Compound & Space group & System & Method & Remark & Result & measured \\
\hline
SnHfO4 & Cmmm & - & HSE03 & - & theoretical Eg 3.50 eV & - \\
CsCl-type AuMg & - & external pressure of 5 GPa & PW91 & - & atomic volume 17.1 Å3/atom & AuMg (Pm-3m) at ambient pressure: volume = 17.48 Å³/atom (diffraction) \\
InYN₂ & R3̄m & fixed ScInN₂ cell & PBE & - & bulk elastic modulus 262 GPa & - \\
Ga₄TeSe₃ & P3m1 & - & PBE+D3(BJ) & - & me* 0.09 m_0 & - \\
Sn₂ZrHfS₈ & P3m1 & - & LDA & - & hole effective mass (harmonic mean over directions) 0.754 m_0 & - \\
HfW₃S₈ & P6̄m2 & - & rev-vdW-DF2 & doubtful: it includes the strain energy of another functional's geometry & enthalpy of formation -1.04 eV/atom & - \\
Al₃GaO₆ & Cm & - & LDA & - & me* 0.34 m_0 & - \\
NbTaLi₂S₆ & R3 & - & rSCAN & - & theoretical Eg 1.03 eV & - \\
Mg₃SeTe₂ & P3m1 & - & r²SCAN+D3(BJ) & - & atomic volume 30.6 Å3/atom & - \\
In₂CdGeO₆ & P6̄m2 & external pressure of 15 GPa & PBE & - & atomic volume 12.3 Å3/atom & - \\
GaInN₂ & Pmc2₁ & uniaxial strain ∥ [010]: -0.75% & PET-MAD-S 1.6 (machine-learned potential) & - & strain energy per atom 0.515 meV per atom; axial stress under uniaxial loading (tensile positive) -1.641 GPa & - \\
h-boron nitride & - & under biaxial strain of -1% in the (0001) plane & HSE06@PBE & - & theoretical Eg 4.89 eV & unstrained BN (hexagonal, P63/mmc): band gap = 6.4 eV (approximate) \\
cryolite-type ScNa₃Cl₆ & - & under biaxial strain of -2.4% in the (001) plane & PBE & - & softest optical mode frequency at q = 0 (negative if unstable) 37.23 cm-1; mean high-frequency relative permittivity 2.897 & - \\
Mg & Im-3m & - & revPBE & - & near-Fermi-level density of states (DOS, window half-width ≈ 0.2 eV) 0.422 states/eV per atom & - \\
Ag2NiV3O10 & Pm & - & PBE+U & - & lattice parameter a 5.278 angstrom; unit-cell parameter b 3.536 angstrom; length of lattice vector c 12.00 angstrom; lattice parameter β (conventional cell) 93.30 degrees & - \\
Mo₄W & I4/mmm & - & r²SCAN & doubtful: it includes the strain energy of another functional's geometry & enthalpy of formation 0.37 eV/atom & - \\
HZO (HfZrO₄) & P2₁/m & under biaxial strain of -1.6% in the (001) plane & PET-OMat-S+D3(BJ) (machine-learned potential) & - & atomic volume 10.9 Å3/atom & - \\
bcc iron & Im3̄m & external pressure of 6 GPa & PBE & - & atomic volume 11.1 Å3/atom & Fe (Im-3m) at ambient pressure: volume = 11.77 Å³/atom (300 K, diffraction) \\
YIn3N4 & Pmmm & - & r²SCAN & - & theoretical Eg 0.32 eV & - \\
Nb₂VCN₂ & C2 & - & PBEsol & - & atomic volume 10.1 Å3/atom & - \\
Ge3Si7 & R3m & - & PBEsol & - & enthalpy of formation 0.01 eV/atom & - \\
Sn₃TiO₆ & P4/mmm & - & r²SCAN0 & - & theoretical Eg 3.32 eV & - \\
SnZrSr₂O₆ & I4/m & - & r²SCAN & - & me* 0.53 m_0 & - \\
Ge₂Ga₂Te₅ & P3̄m1 & +1.6% biaxial strain parallel to (0001), zero out-of-plane strain & rev-vdW-DF2 & doubtful & near-Fermi-level density of states (DOS, window half-width ≈ 0.2 eV) 0.383 states/eV per atom; strain energy per atom 4.210 meV per atom & - \\